DFT results

- Lu4Sb3P (Pm-3m): DFT (PBEsol) (remark: doubtful) G_H 48.75 GPa, Hill-averaged Young's modulus 119.9 GPa, C11 187.7 GPa, C12 17.13 GPa, C44 32.92 GPa, Voigt-Reuss-Hill Poisson ratio ν_VRH 0.230
- rhombohedral AlF3: PET-OMat-S+D3(BJ) (machine-learned potential) G_H 62.75 GPa, Hill-averaged Young's modulus 125.0 GPa, C11 109.4 GPa, C12 -40.85 GPa, C13 31.72 GPa, C33 171.6 GPa
- wurtzite HgTe (P63mc): MACE-MPA-0 (machine-learned potential) G_H 13.20 GPa, Hill-averaged Young's modulus 35.19 GPa, C11 56.11 GPa, C12 30.39 GPa, C13 21.70 GPa, C33 56.59 GPa; vs measured: HgTe (F-43m): shear modulus = 14.7 GPa, Young's modulus = 39.4 GPa (290 K, Hill average from single-crystal stiffnesses)
- Ga2AlSb3 (I-4m2): vdW-DF-cx G_H 29.17 GPa, Hill-averaged Young's modulus 73.53 GPa, C11 95.70 GPa, C12 20.36 GPa, C13 37.53 GPa